rock-salt sodium chloride by PBEsol+SOC => hole conductivity effective mass (directional harmonic mean) 1.251 m_e
hexagonal HfSiC<sub>2</sub> (P6<sub>3</sub>mc) by HSE06@PBE => calculated band-gap energy 1.89 eV
cubic TiPtSi (F-43m) by GGA-PBE => V/N 17.1 Å3/atom
tetragonal Pb<sub>2</sub>Sn<sub>2</sub>Se<sub>3</sub>S (I4/mmm) by r²SCAN+rVV10 => formation energy per atom -0.56 eV per atom
TaNbC2 (P-6m2) by GGA-PBEsol => V/N 11.3 Å3/atom
Ga2AlAs3 (I-4m2), +3% uniaxial strain along [110], other dimensions held by TPSS => ΔE vs. the undeformed cell 6.431 meV per atom, axial stress under uniaxial loading (tensile positive) 3.039 GPa
rhombohedral Mn<sub>6</sub>ZnSi<sub>4</sub> (R-3m) by GGA-PBE => magnetic moment per atom 0.93 μB per atom
rhombohedral Lu<sub>2</sub>O<sub>3</sub> (lutetium oxide) (R3m) by PBEsol+D3(BJ) => V/N 13.8 Å3/atom; vs measured: Lu2O3 (I213): volume = 13.94 Å³/atom (diffraction)